Compound, Symmetry, Method, Volume per atom [Å³/atom], experiment
Tl9SbAs2S9, P3m1, PBE, 29.7, -
tetragonal CoNiCu intermetallic, "I4mm, #107", EAM (force field), 11.3, -
rhombohedral Zn₄CdS₄Se, "R3m, #160", PET-OMAD-S (machine-learned potential), 20.8, -
hexagonal AuMg₃ intermetallic, "P6₃/mmc, #194", PET-MAD-S 1.6 (machine-learned potential), 19.0, volume = 19.72 Å³/atom (diffraction)
Bi3SbTe6, Cm, PBE+D3(BJ), 32.9, -
cubic ordered Si₀.₂₅Ge₀.₇₅C, "Pm-3m, #221", MACE-MPA-0 (machine-learned potential), 10.4, -
rhombohedral sodium copper oxide (Na₃CuO₂), "R-3c, #167", MACE-MPA-0 (machine-learned potential), 15.2, -
monoclinic CdPbTe₂O₆, "Pm, #6", PBEsol, 15.8, -
orthorhombic ordered Hf₀.₅Zr₀.₅O₂, "Pmmn, #59", PET-OMat-S (machine-learned potential), 11.4, -
Sc2InN3, P-3m1, PBE, 12.0, -
cubic TiC, -, AM05, 9.9, volume = 10.13 Å³/atom (diffraction)
cubic ordered Sc₀.₇₅Al₀.₂₅N, "Pm-3m, #221", MACE-MPA-0+D3(BJ) (machine-learned potential), 10.6, -
WMoS4, C2/m, PET-MAD-S 1.6+D3(BJ) (machine-learned potential), 17.9, -
orthorhombic Li₄C₂PN₃, "Amm2, #38", vdW-DF-cx, 15.2, -
monoclinic indium aluminum gallium arsenide (In₈AlGaAs₁₀), "Pm, #6", PET-MAD-S 1.6 (machine-learned potential), 27.3, -
zinc-blende GaSb, F-43m, PBEsol, 28.5, -
LiAgCl2, P4/mmm, PET-OMAD-S (machine-learned potential), 19.1, -
tetragonal lanthanum aluminum arsenide (La₆AlAs), "P4/mmm, #123", PET-OMat-S (machine-learned potential), 29.6, -
tetragonal cadmium zinc selenide (Cd₂ZnSe₃), "I-4m2, #119", PBE, 27.4, -
CdI2-type HfSe₂, -, SevenNet-l3i5+D3(BJ) (machine-learned potential), 24.5, -
orthorhombic niobium tantalum silicide (NbTa₂Si₆), "C222, #21", PBEsol, 14.3, -
tetragonal CuAuSn intermetallic, "I4/mmm, #139", SevenNet-l3i5 (machine-learned potential), 18.9, -
Al2ZrO5, Cmcm, PBEsol, 11.1, -
tetragonal ordered Si₀.₇₅Ge₀.₂₅, "P-4m2, #115", optB88-vdW, 21.2, -
monoclinic tantalum molybdenum selenide (TaMoSe₄), "Cm, #8", PBE+D3(BJ), 20.2, -
orthorhombic AgCdAsO₄, "Cmcm, #63", MACE-MPA-0 (machine-learned potential), 14.2, -
zinc blende ZnS, "F-43m, #216", PBE, 20.2, volume = 19.78 Å³/atom (diffraction)
monoclinic ordered SnS₀.₅Se₀.₅, "P2₁/m, #11", LDA, 24.3, -
tetragonal Fe₄Co intermetallic, "I4/mmm, #139", LDA, 10.6, -
monoclinic titanium tantalum molybdenum carbide (Ti₂TaMoC₄), "Cm, #8", PET-OMAD-S (machine-learned potential), 10.2, -
delafossite InCuO₂, "R-3m, #166", PET-OMat-S+D3(BJ) (machine-learned potential), 13.9, volume = 13.60 Å³/atom (diffraction)
rhombohedral WSTe, "R3m, #160", PBE+D3(BJ), 20.2, -